First-principles data

| Crystal | Symmetry | System | Theory | Result | expt. |
|---|---|---|---|---|---|
| ferroelectric LiNbO3 | R3c | (11-20) surface, 10.3 Å film | revTPSS | calculated band gap 3.19 eV | bulk LiNbO3 (R3c): band gap = 3.97 eV (optical absorption edge) |
| YInSc4Ga2N8 | C222 | - | PBE | energy of mixing from YSc2GaN4 and InSc2GaN4 in the I-4m2 structure -2.808 meV/atom; hole mass (harmonic mean over directions) 0.343 m_e | - |
| (0 1 0)-oriented BiSI surface | Pnma | t$_{film}$ = 6.2 Å | PBE | ionization potential 5.59 eV | BiSI (Pnma): ionisation energy = 6.1 eV (approximate, BiOI contamination on sample surface) |
| SbGaSe2Te | R3m | sheet, 2 layers | PBE+D3(BJ) | mean distance to the nearest neighbour 2.764 Å; height between the outermost atoms 16.08 Å; mean spacing of the layers 9.462 Å | - |
| rutile TiO2 | P42/mnm | (100) surface, 4.6 Å film | PBE | electron affinity 4.76 eV | TiO2 (rutile, P42/mnm): electron affinity = 4 eV (single crystal, vacuum-reduced n-type, derived using Au work function 4.9 eV, Au Schottky barrier height) |
| CuAl$_{7}$ | C2/m | indium incorporated on the aluminum sublattice (InAl) (site 1 of 4), on 1 of 21 sublattice sites | PBEsol | substitution energy 0.78 eV | - |
| InAlPAs | P3m1 | - | PBE0@PBE | calculated widest gap near the Fermi level 2.429 eV; calculated gap between filled and empty levels 2.429 eV | - |
| orthorhombic WTe$_{2}$ | - | ultrathin sheet, N = 3 layers | rev-vdW-DF2 | work function 4.43 eV | WTe2 (Pmn21): work function = 4.9 eV ((001) face, laser ARPES) |
| GeSi7 | R3m | P substituting for Ge, 1 in 4 | PET-OMat-S (machine-learned potential) | substitution energy 0.03 eV | - |
| (1 1 0)-oriented BaSrCa$_{8}$ surface | P4/m | t$_{film}$ = 18.6 Å | PBEsol | density of states within about 0.2 eV of the Fermi level 1.369 states/eV per atom | - |
| (1 0 0)-oriented WRuN surface | P4/nmm | t$_{film}$ = 4.2 Å | PBE+rVV10L | calculated band gap 0.00 eV | - |
| Fe$_{2}$CoPt | Cmcm | - | PBEsol | lattice constant a 5.697 Å; lattice constant b 8.409 Å; lattice constant c 4.071 Å; density 12.45 g/cm³; mean distance to the nearest neighbour 2.430 Å; shortest distance between two atoms 2.386 Å | - |